| formula | space group | case | functional | remark | result | measured |
|---|---|---|---|---|---|---|
| ReMo2WTe8 | Pmm2 | - | PBEsol+SOC | - | computed band gap 0.0 eV | - |
| Mo3NbTi2 | Cmmm | biaxially strained by +2.4% in the (001) plane | DFT (r2SCAN) | - | density of states within about 0.2 eV of the Fermi level 0.923 states/eV per atom | - |
| ZnCdBeSe3 | P3m1 | - | MACE-MPA-0 (machine-learned potential) | - | elastic constant C44 18.18 GPa; Poisson's ratio (Hill average) 0.324; longitudinal speed of sound in a polycrystal 4.137 km/s; transverse speed of sound in a polycrystal 2.110 km/s; elastic Debye temperature 245.6 K | - |
| W3MoGeSi7 | Imm2 | +2.4% biaxial strain in the (001) plane, other dimensions held | DFT (PBEsol) | doubtful | energy relative to the unstrained cell 24.82 meV/atom | - |
| ordered HgS0.75Se0.25 | P3m1 | - | B3LYP | - | computed band gap 0.4 eV | - |
| TaNbMo2Ni12 | Pmm2 | - | MACE-MPA-0 (machine-learned potential) | - | shear modulus (Hill average) 90.48 GPa; Young's modulus (Hill average) 238.9 GPa | - |
| NiFeO2 | P4/mmm | - | DFT (PBEsol) | - | formation energy -0.7 eV per atom | - |
| ordered Na0.5Li0.5Ta0.5Nb0.5O3 | R3 | - | LDA+U | - | mean electron effective mass 1.04 electron masses | - |
| ordered Hf0.5Ti0.5O2 | Pmmn | - | MACE-MPA-0 (machine-learned potential) | - | formation energy -3.3 eV per atom | HfTiO4 (orthorhombic alpha-PbO2 type, disordered, Pbcn): formation enthalpy -2034 kJ/mol (powder, 298 K, oxide-melt solution calorimetry with tabulated oxide enthalpies) |
| MoW2NbSi8 | P2/m | biaxially strained by +1% in the (010) plane | DFT-LDA | - | lattice constant a 6.469 Å; lattice constant b 3.176 Å; lattice constant c 8.593 Å; density 7.930 g/cm³; mean distance to the nearest neighbour 2.613 Å; shortest distance from Mo to its first shell of neighbours 2.610 Å | - |
| Ga2Fe9Ge | I4/mmm | - | DFT (PBE) | - | volume 12 Å³ per atom | - |
| Cu3Mg3As4 | P-43m | - | PET-OMAD-S (machine-learned potential) | - | shear modulus (Hill average) 9.87 GPa; Young's modulus (Hill average) 28.28 GPa; elastic constant C11 84.20 GPa; elastic constant C12 61.42 GPa; elastic constant C44 8.98 GPa | - |
| TiC | P6_3mc | - | DFT (r2SCAN) | doubtful | static dielectric constant 55 | - |
| Ag2PbPBr | Cmmm | - | SCAN | - | formation energy 0.1 eV per atom | - |
| TaFeBa2O6 | P4/mmm | - | DFT (PBE) | doubtful: it includes the strain energy of another functional's geometry | formation energy -2.6 eV per atom | - |
| tetra-auricupride (CuAu) | - | biaxially strained by -1% in the (001) plane | PET-OMat-S (machine-learned potential) | - | energy relative to the unstrained cell 0.446 meV/atom; mean in-plane stress, positive in tension -0.514 GPa | - |
| Nb2CO | P3m1 | - | DFT (r2SCAN) | - | density of states within about 0.2 eV of the Fermi level 0.234 states/eV per atom; mean Fermi velocity 2.835 10⁵ m/s | - |
| ordered AlSe0.5S0.5 | - | two-dimensional (2D) nanosheet | DFT (PBE) | without LO-TO splitting | highest zone-center phonon frequency 465 cm⁻¹ | - |
| ordered Co2Hf0.5Zr0.5Si2 | C2/m | - | DFT (r2SCAN) | - | shortest distance from Zr to its first shell of neighbours 2.872 Å; longest distance from Zr to its first shell of neighbours 3.035 Å | - |
| Ga8Te3Se3S2 | Cm | +1.5% uniaxial strain along [010] | SevenNet-0+D3(BJ) (machine-learned potential) | - | energy relative to the unstrained cell 0.972 meV/atom; uniaxial stress, positive in tension 0.791 GPa | - |
| GeSiO4 | P63 | at 3 GPa | DFT (r2SCAN) | - | volume 15 Å³ per atom | - |
| TaAu3S2Te2 | Cmm2 | - | DFT-LDA | - | lowest optical phonon at the zone centre (negative if imaginary) 34.81 cm⁻¹ | - |
| GeSiCSn | Cm | - | DFT (PBEsol) | - | density of states within about 0.4 eV of the Fermi level 0.187 states/eV per atom | - |
| SnHgN2 | P-6m2 | - | vdW-DF | doubtful | density of states at the Fermi level 0.344 states/eV per atom | - |
| wurtzite InP | - | - | hybrid DFT (HSE06) | - | computed smallest direct gap 1.411 eV | InP (P63mc): band gap 1.42 eV (nanostructure, 300 K, photoluminescence) |
| CdSiCS | P3m1 | -0.5% [0001] uniaxial strain | DFT (PBE) | - | hole mass (harmonic mean over directions) 0.441 m_e; energy relative to the unstrained cell 0.345 meV/atom; uniaxial stress, positive in tension -1.390 GPa | - |
| ordered CdS0.5Se0.25Te0.25 | Cm | +1.5% [010] uniaxial strain | DFT (PBEsol) | - | volume 28 Å³ per atom | - |
| antifluorite K2S | - | - | DFT (PBE) | - | lattice constant a 7.435 Å; density 1.782 g/cm³; mean distance to the nearest neighbour 3.220 Å | a = 7.39 Å (fluorite, X-ray diffraction), density 1.74 g/cm³ (cubic, 298 K) |
| RuTiBa2O6 | P4/mmm | - | DFT (r2SCAN) | doubtful: it includes the strain energy of another functional's geometry | formation energy -2.7 eV per atom | - |
| GaInNAs | P3m1 | -1.2% [11-20] uniaxial strain | PW91 | - | density of states within about 0.2 eV of the Fermi level 0.120 states/eV per atom | - |
| NbGaO4 | P-4m2 | - | DFT-LDA | doubtful | mean electron effective mass 0.69 electron masses | - |
| CuNaSe | P4/nmm | +2% [110] uniaxial strain | CHGNet 0.3.0 (machine-learned potential) | - | energy relative to the unstrained cell 0.713 meV/atom; uniaxial stress, positive in tension 0.568 GPa | - |